Computed values

barium yttrium fluoride BaYF5 [C2/c]; r²SCAN, with faces that a learned potential relaxed and DFT didn't; E_form of a 5 nm particle from MLFF-relaxed slabs not re-relaxed in DFT -4.310 eV/atom
lanthanum rhodium silicide LaRh2Si2 [I4/mmm]; DFT (r2SCAN); cell volume per atom 17.6 Å³ per atom
Pd3PaSe4 [P42/mmc], (001) surface; r²SCAN+rVV10; work function φ 5.45 eV
barium mercury zinc sulfide BaHg2ZnS4 [I222]; r²SCAN+rVV10; net magnetic moment μ 0.00 μB per atom
La contact to GaP(110) with 2 monolayers of interfacial AlP; DFT (PBEsol); log10 of the gap-state density at midgap 13.48 per eV and cm²; work of separation 2.36 J m-2
Pb2OS [P4/nmm]; HSE06+D3; cell volume per atom 23.2 Å³ per atom
lithium silver oxide Li5AgO3 [C2/m]; DD-r²SCANH with spin-orbit coupling; Eg^dir − Eg (DD-r2SCANH) 0.06 eV
GdIBrCl [P-1]; r²SCAN+rVV10; cell volume per atom 37.0 Å³ per atom
two-thirds H-terminated, one-third I-terminated Si(111) surface held at −2.5% strain; VASP (PBE); reaction energy for surface grafting -0.247 eV per site; IP 4.72 eV; electron affinity 4.44 eV
HfO2: polar orthorhombic HfO2 with 1 Si, 1 Y and 1 H added, and 2 Hf removed, structure a1a347; our DFT code (PBEsol); ΔE vs. initial structure -0.12 eV
molybdenum copper aluminum hydride Mo2CuAl5H [Pmm2]; DFT (r2SCAN); theoretical density 5.49 g/cm^3; atomization energy per atom 4.15 eV/atom; Fermi-level density of states 0.323 per eV per atom
bromargyrite (AgBr); DFT (r2SCAN); shear modulus 10 GPa; Young's modulus (Y) 28 GPa [experiment: shear modulus = 8.8 GPa, Young's modulus = 25.3 GPa]
thorium phosphide ThP2 [P21/m]; DFT (r2SCAN); formation energy from the elements -1.23 eV/atom
orthorhombic FeS2; DFT (r2SCAN); cell volume per atom 13.5 Å³ per atom [experiment: volume = 13.61 Å³/atom (diffraction)]
Nb2O4BrCl [Pmn21]; hybrid DFT (HSE06); theoretical energy band gap 2.74 eV
TbPtP [P-6m2]; DFT (r2SCAN) (remark: 4f moments left out); net magnetic moment μ 0.00 μB per atom